| Crystal | Space group | Case | Method | Remark | Result | lab value |
|---|---|---|---|---|---|---|
| delta-TaN | #225 | - | PET-OMat-S (machine-learned potential) | - | V/N 10.8 Å3/atom | TaN (P6/mmm): volume 11.31 Å³/atom (diffraction) |
| antiperovskite Ca3SnO | Pm-3m | - | PBE | - | frequency of the lowest Γ-point optical mode (negative values denote imaginary frequencies) 103.0 cm⁻¹ | - |
| orthorhombic Cr2 Mo1 O9 | #65 | - | SevenNet-0 (machine-learned potential) | without LO-TO splitting | maximum zone-center phonon frequency (no LO-TO splitting) 600 cm⁻¹ | - |
| Ta3N5 | Imm2 | +3% biaxial strain in the (001) plane | PBEsol | - | V/N 11.9 Å3/atom | unstrained Ta3N5 (Cmcm): volume 12.82 Å³/atom (diffraction) |
| rhombohedral In2 N1 P1 | #160 | - | PET-OMAD-S (machine-learned potential) | - | V/N 20.2 Å3/atom | - |
| WSeO6 | P6/mmm | - | PET-OMAD-S (machine-learned potential) | - | V/N 13.7 Å3/atom | - |
| tetragonal Cl6 Cs2 Ga1 Na1 | #123 | - | PET-OMat-S (machine-learned potential) | - | frequency of the lowest Γ-point optical mode (negative values denote imaginary frequencies) -192.8 cm⁻¹ | - |
| AlGaHfMoO8 | Cm | +1.2% biaxial strain in the (010) plane | r2SCAN | - | maximum first-shell bond length around molybdenum 2.200 Å; out-of-plane strain ε⊥ for the (010) orientation -0.738 % | - |
| Ge1 Se4 Sn1 | - | 2D slab | PBE0@PBE | - | calculated direct band gap 1.578 eV | - |
| trigonal Al2 Ga6 Se7 Te1 | #156 | at 4 GPa | r2SCAN+D3(BJ) | - | volume change -9.089 % | - |
| trigonal Ni1 Pt1 | #156 | +0.8% biaxial strain in the (11-20) plane | PBE | - | cell length a 2.719 Å; unit-cell edge length c 12.96 Å; crystal density 15.35 g/cc; avg. NN distance rNN 2.583 Å; minimum distance from Ni to its nearest neighbors 2.466 Å; maximum first-shell bond length around nickel 2.719 Å | - |
| monoclinic Al1 P1 S2 Te2 | #5 | +3% biaxial strain in the (001) plane | PET-OMAD-S+D3(BJ) (machine-learned potential) | - | frequency of the lowest Γ-point optical mode (negative values denote imaginary frequencies) 52.90 cm⁻¹ | - |
| cubic Cd1 Mg2 Te6 W1 | #225 | - | PBEsol | - | formation enthalpy 0.40 eV per atom | - |
| NbRuMo | P3m1 | - | r2SCAN | - | V/N 15.7 Å3/atom | - |
| W3GaC | Pm-3m | - | PBEsol | - | formation enthalpy 0.28 eV per atom | - |
| hcp Nb | - | - | r2SCAN | - | N(E) within ~0.2 eV of EF 1.314 states/eV per atom; average Fermi velocity 5.143 10⁵ m/s | - |